Calculated properties

Mg3Ni7B2 in R-3m by r2SCAN → volume 11.6 Å³/atom
TlPd₂S₃ in #166, (0001) surface plane by r2SCAN+rVV10 → surface energy 0.26 J/m2
defect chalcopyrite CdAl₂S₄ in #82, start: r²SCAN by GW (G₀W₀@r2SCAN) → computed band gap 4.60 eV; vs observed: band gap 4.2 eV (tetragonal, approximate)
Li8HfO6 in R-3 by r2SCAN → energy of formation -2.40 eV/atom
MgAs₂O₆ in #162, pH: 7 by a Pourbaix diagram (r2SCAN, with tabulated energies of ions and oxides) → driving force to decompose in water at pH 7 and 1.23 V 0.11 eV per atom, share of its atoms other than O and H that dissolve or leave as gas at pH 7 and 1.23 V 100 %, volume of the solids with oxygen that it turns into at pH 7 and 1.23 V, over its own 0.0
ThAs in #225, (100) surface plane by r2SCAN → surface energy 0.86 J/m2
Al3BC3 in P63/mmc, gap: HSE06, wavelength: 589, thickness: 500 by r2SCAN with independent particles and HSE06's gap, at long wavelengths → long-wave refractive index by independent particles 2.43, long-wave birefringence by independent particles 0.481
PtIn in #191 by r2SCAN → density 12.54 g/cm³, energy above competing phases 20 meV/atom, cohesive energy 4.65 eV/atom, states at Fermi level 0.24 per eV per atom
TlCd8Rh15O32 in R-3m by r2SCAN → net moment 0.00 μB/atom
Zn₃(AsO₄)₂ in #147 by r2SCAN → density 4.68 g/cm³, energy above competing phases 35 meV/atom, cohesive energy 4.02 eV/atom; vs observed: Zn3(AsO4)2 (phase not stated): density 4.913 g/cm³ (288 K)
ZrNF in P4/nmm by HSE06+D3 → computed least direct gap 0.13 eV, density 5.16 g/cm³, energy above competing phases 348 meV/atom
Mo2ReSi6 in Immm by r2SCAN → net moment 0.00 μB/atom
4H-SiC:Al ([Al] = 10^16 cm⁻³, growth temperature 1500 °C, anion share 1) by r2SCAN (remark: an upper limit) → log10 of the compensating charge per cm³ 12
pure-silica chabazite (SiO₂) by r2SCAN → volume 22.0 Å³/atom; vs observed: SiO2 (P3221): volume 12.56 Å³/atom (diffraction)
WC gate electrode on 3-nm-thick HfO₂ and 0.5-nm-thick SiO₂ with a capping plane containing 2 Y and a contact plane containing 2 Ta by PBEsol interface line-up with HSE06 oxide band edges → effective work function 4.80 eV
NdPt₂Sn in #194 by LDA → volume 20.2 Å³/atom